First-principles data

- hexagonal InScSe3 (space group P63/mmc): DFT-PBEsol bulk modulus 61 GPa
- double perovskite Sr2VMoO6: DFT-PBEsol (remark: not the ground state; doubtful) bulk modulus 200 GPa
- trigonal TaSiC2 (space group P3m1): PET-MAD-S 1.6 (machine-learned potential) bulk modulus 209 GPa
- cubic Li3Pb (space group Fm-3m), with the lattice vectors of Li3Ga: PBE+D3 bulk modulus 51 GPa
- cubic ScSn3As4 (space group Pm-3m): DFT (LDA) bulk modulus 81 GPa
- rhombohedral Cd2SSe (space group R3m): DFT-PBEsol bulk modulus 57 GPa
- orthorhombic NbZrO4 (space group Pmn21): SevenNet-l3i5 (machine-learned potential) bulk modulus 199 GPa
- Li2TaPO6 (space group R3): DFT-PBE bulk modulus 174 GPa
- tetragonal BaSrNb2O6 (space group P4/mmm): DFT-PBE bulk modulus 172 GPa
- rhombohedral cobalt carbonate (CoCO3) (space group R-3c): DFT-PBE bulk modulus 116 GPa [experiment: bulk modulus = 125 GPa (calcite structure, powder, 300 K, high-pressure energy-dispersive XRD)]
- tetragonal Ba2RuTiO6 (space group P4/mmm): SevenNet-l3i5 (machine-learned potential) bulk modulus 156 GPa
- cubic germanium telluride (space group Fm-3m): PET-MAD-S 1.6 (machine-learned potential) bulk modulus 50 GPa [experiment: GeTe (rhombohedral, R3m): bulk modulus = 38.7 GPa (ceramic, 300 K, derived from ultrasonic sound velocities)]
- tetragonal ScInN2 (space group P4/nmm): DFT-PBE bulk modulus 177 GPa
- C11b Zr2Pd: PET-OMat-S (machine-learned potential) bulk modulus 117 GPa
- Sr2CdReO6 (space group Fm-3m): SevenNet-l3i5 (machine-learned potential) bulk modulus 126 GPa
- trigonal K3NaSe2O8: DFT (r2SCAN) bulk modulus 34 GPa
- TaNbP2 (space group Cm): DFT-PBEsol bulk modulus 211 GPa
- LiAg2 (space group Fd-3m): DFT-PBE bulk modulus 54 GPa
- monoclinic HfZrNb2O8 (space group Pm): MACE-MPA-0 (machine-learned potential) bulk modulus 150 GPa
- L12 hafnium trialuminide: DFT-PBEsol bulk modulus 111 GPa
- aluminum (Al): DFT-PBEsol bulk modulus 83 GPa [experiment: bulk modulus = 70 GPa (typical value)]
- trigonal Ti2NbCAs2 (space group P3m1): SevenNet-l3i5 (machine-learned potential) bulk modulus 145 GPa
- InNbS4 (space group I-4): MACE-MPA-0 (machine-learned potential) bulk modulus 15 GPa
- orthorhombic LiLaMgP2 (space group Pmmm): SevenNet-0 (machine-learned potential) (remark: doubtful: it relaxed to a cell whose proportions differ from the given one's by over 8%) bulk modulus 60 GPa
- Ni5Au2 (space group C2/m): MACE-MPA-0 (machine-learned potential) bulk modulus 164 GPa
- Ga6AlAs6Sb (space group Cm): PET-OMat-S (machine-learned potential) bulk modulus 57 GPa
- CoBr2 (space group P-3m1): rev-vdW-DF2 bulk modulus 23 GPa [experiment: bulk modulus = 24.9 GPa]
- cubic AuAgCd2 (space group Fm-3m), with the lattice vectors of AuAgZn2: MACE-MPA-0 (machine-learned potential) bulk modulus 223 GPa
- orthorhombic Hf3Zr4Sn (space group Pmm2): MACE-MPA-0 (machine-learned potential) bulk modulus 102 GPa
- C15 YPt2: DFT-PBEsol bulk modulus 185 GPa
- monoclinic NiAl5 (space group C2/m): PET-OMat-S (machine-learned potential) bulk modulus 99 GPa
- Mn4SnN4 (space group P-43m): PET-OMat-S (machine-learned potential) bulk modulus 108 GPa